Computed values

At the r²SCANh level, ScCd$_3$AlO$_6$ [R3m] (at 12 GPa) shows a theoretical minimum vertical band gap of 1.879 eV.

According to vdW-DF3-opt1, Ni3AgAu2In6 [R-3] has an average DOS within approximately ±0.4 eV of the Fermi level of 0.464 states/eV per atom.

According to OFR2, TaNbZnNi [P4mm] has an average DOS within approximately ±0.2 eV of the Fermi level of 0.829 states/eV per atom and a ⟨v$_F$⟩ of 3.360 10⁵ m/s.

According to HSE06 hybrid DFT, Nb2RuZn [P4/mmm] has a volume per atom of 16 A^3/atom.

At the PET-OMat-S (machine-learned potential) level, Al6PAs3Sb2 [P3m1] shows a ΔE$_f$ of -0.3 eV/atom.

According to B1WC, indium(III) antimonide (at 3 GPa) has a theoretical minimum vertical band gap of 0.704 eV. Experiment gives InSb (zinc blende, F-43m) at ambient pressure a band gap of 0.23 eV (literature experimental data extrapolated to 0 K).

At the DFT (PBEsol) level, HfZrCB [P4/mmm] (remark: without LO-TO splitting) shows a highest optical phonon frequency at Γ of 588 1/cm.

At the AM05 level, In$_3$PO$_7$ [R3m] shows a volume per atom of 14 A^3/atom.

According to MVS, Ca$_6$ZrS$_8$ [Fm$\bar{3}$m] has a m$_e$* of 0.69 m_e.

According to r2SCAN meta-GGA, ordered Si$_{1.5}$Ge$_{0.5}$C [I$\bar{4}$m2] (-1.5% biaxial strain in the (100) plane) has an average DOS within approximately ±0.2 eV of the Fermi level of 0.141 states/eV per atom, a direction-averaged ω$_p$ of 3.531 eV, an orientationally averaged ρλ figure of merit of 30.56 10⁻¹⁶ Ω m², an energy relative to the unstrained structure of 3.543 meV per atom and a direction-averaged in-plane stress σ$_{ip}$ (positive for tension) of -3.454 GPa.

According to DFT (PBEsol), Al$_2$SSe$_2$ [I4$_1$md] has a refractive index difference n$_e$ − n$_o$ of -0.044.

At the DD-RSH-CAM level, ordered ZnS$_{0.5}$Se$_{0.5}$ [P$\bar{4}$m2] (+2.4% biaxial strain in the (001) plane, other dimensions held) shows a theoretical bandgap energy of 3.2 eV.